compound  symmetry  case  experimental value  theory  remark  result
Cd₄S₃Se  P4̄m2  N_{S} center (site 1 of 2), site fraction 1/12  -  DFT-HSE06  -  calculated maximum gap around the Fermi energy 1.609 eV; calculated HOMO-LUMO energy gap ΔEHL 0.000 eV
Cs4Fe2O5  C2/c  neutral O vacancy (site 2 of 3), 44-atom cell  -  DFT-HSE06  not the ground state  calculated maximum gap around the Fermi energy 1.793 eV; calculated HOMO-LUMO energy gap ΔEHL 1.793 eV; total spin moment ms of the cell 38 μB; maximum atom-resolved spin moment 3.864 μB
MgPdF₆  R3̄  Na_{Mg} center, site fraction 1/4  -  r2SCANh  -  calculated maximum gap around the Fermi energy 2.684 eV; calculated HOMO-LUMO energy gap ΔEHL 0.000 eV; total spin moment ms of the cell 1 μB; maximum atom-resolved spin moment 0.128 μB
CsLaSTe  R3m  neutral V_{Te} center, cell size N_atoms = 28  -  DFT-HSE06  doubtful: the moment doesn't fit the electron count, so bands are partly filled on this k-mesh  calculated maximum gap around the Fermi energy 1.575 eV; calculated HOMO-LUMO energy gap ΔEHL 0.000 eV; total spin moment ms of the cell 0.750 μB; maximum atom-resolved spin moment 0.044 μB
BaScAuS₃  Cmcm  neutral V_{S} center (3-fold site), cell size N_atoms = 36  -  PBE0  -  calculated maximum gap around the Fermi energy 2.910 eV; calculated HOMO-LUMO energy gap ΔEHL 2.910 eV
PbSnO₃  R3̄  Bi_{Sn} center, site fraction 1/8  undoped PbSnO3 (Fd-3m): band gap = 2.8 eV (powder, UV-vis diffuse reflectance)  DFT (LDA)  -  calculated maximum gap around the Fermi energy 1.467 eV; calculated HOMO-LUMO energy gap ΔEHL 0.192 eV
tetragonal WO₃  P4/ncc  In_{W} center, 12.5% In doping  undoped WO3 (phase not stated): band gap = 2.7 eV (indirect, approximate)  DFT-r2SCAN  -  calculated maximum gap around the Fermi energy 0.976 eV; calculated HOMO-LUMO energy gap ΔEHL 0.000 eV
K₂IrF₆  P3̄m1  neutral Heᵢ center, cell size N_atoms = 27  -  DFT-r2SCAN  doubtful  calculated maximum gap around the Fermi energy 2.424 eV; calculated HOMO-LUMO energy gap ΔEHL 0.359 eV
HfSnS2Se2  P3m1  -  -  DD-RSH-CAM  -  calculated maximum gap around the Fermi energy 1.361 eV; calculated HOMO-LUMO energy gap ΔEHL 1.361 eV
SrCu₃O₄  Cmmm  neutral Cuᵢ center, cell size N_atoms = 32  -  PBE0-1/3  doubtful: the moment doesn't fit the electron count, so bands are partly filled on this k-mesh  calculated maximum gap around the Fermi energy 2.860 eV; calculated HOMO-LUMO energy gap ΔEHL 0.000 eV; total spin moment ms of the cell 4.5 μB; maximum atom-resolved spin moment 0.698 μB
LiNbO3-type ZnSnO3  R3c  Hf substituting for Sn, 1 in 8  undoped ZnSnO3 (R3c): band gap = 3.4 eV  HSE12s  -  calculated maximum gap around the Fermi energy 3.900 eV; calculated HOMO-LUMO energy gap ΔEHL 3.900 eV
Rb₂Cu₂STe  Amm2  neutral V_{Rb} center (next to 4 Cu, 4 S and 1 Te), cell size N_atoms = 36  -  DFT-PBEsol  -  calculated maximum gap around the Fermi energy 1.466 eV; calculated HOMO-LUMO energy gap ΔEHL 0.000 eV
RbMnCl₂Br  I4/mcm  neutral V_{Mn} center, cell size N_atoms = 40  -  DD-r2SCANH  -  calculated maximum gap around the Fermi energy 2.720 eV; total spin moment ms of the cell 3 μB; maximum atom-resolved spin moment 4.576 μB
Bi₂Ge₃O₉  P6₃/m  Mg_{Bi} center, site fraction 1/4  -  DFT-PBEsol  doubtful: the moment doesn't fit the electron count, so bands are partly filled on this k-mesh  calculated maximum gap around the Fermi energy 3.206 eV; calculated HOMO-LUMO energy gap ΔEHL 0.000 eV
La₅YO₉  P31m  -  -  DFT-r2SCAN  -  calculated maximum gap around the Fermi energy 4.309 eV; calculated HOMO-LUMO energy gap ΔEHL 4.309 eV
Cd₂HgSeTe₂  C2  Sb_{Te} center, site fraction 1/8  -  DFT-r2SCAN  -  calculated maximum gap around the Fermi energy 0.456 eV; calculated HOMO-LUMO energy gap ΔEHL 0.000 eV
YTlSSe  P6₃mc  P_{Se} center, site fraction 1/8  -  DFT-r2SCAN  doubtful: the moment doesn't fit the electron count, so bands are partly filled on this k-mesh  calculated maximum gap around the Fermi energy 1.427 eV; calculated HOMO-LUMO energy gap ΔEHL 0.000 eV
NaCuZrS₃  Cmcm  Ag_{Cu} center, site fraction 1/6  undoped NaCuZrS3 (Cmcm): band gap = 1.4 eV (powder, diffuse reflectance)  DFT-PBEsol  -  calculated maximum gap around the Fermi energy 0.515 eV; calculated HOMO-LUMO energy gap ΔEHL 0.515 eV
Rb4CdCl6  R-3c  K substituting for Rb (8-fold site), 1 in 16  -  DFT-HSE06  -  calculated maximum gap around the Fermi energy 5.332 eV; calculated HOMO-LUMO energy gap ΔEHL 5.332 eV
In₄Ga₃BP₈  P2  neutral V_{P} center (site 3 of 4), cell size N_atoms = 32  -  DFT-r2SCAN  -  calculated maximum gap around the Fermi energy 0.387 eV; calculated HOMO-LUMO energy gap ΔEHL 0.000 eV
Sn₃GeSe₄  Pm  In_{Ge} center, site fraction 1/4  -  DFT-HSE06  -  calculated maximum gap around the Fermi energy 0.730 eV; calculated HOMO-LUMO energy gap ΔEHL 0.000 eV
cubic Y2O3  Ia-3  Ta substituting for Y (site 1 of 2), 1 in 16  undoped Y2O3 (Ia-3): band gap = 5.6 eV (approximate)  DFT (LDA)  doubtful: the moment doesn't fit the electron count, so bands are partly filled on this k-mesh  calculated maximum gap around the Fermi energy 3.744 eV; calculated HOMO-LUMO energy gap ΔEHL 0.000 eV
Ga5AlP3Sb3  Pmm2  -  -  DSH  -  calculated maximum gap around the Fermi energy 0.980 eV; calculated HOMO-LUMO energy gap ΔEHL 0.980 eV
SnGe₂Si₇  Imm2  neutral Si_{Sn} center, cell size N_atoms = 50  -  r2SCAN50  -  calculated maximum gap around the Fermi energy 2.962 eV; calculated HOMO-LUMO energy gap ΔEHL 2.962 eV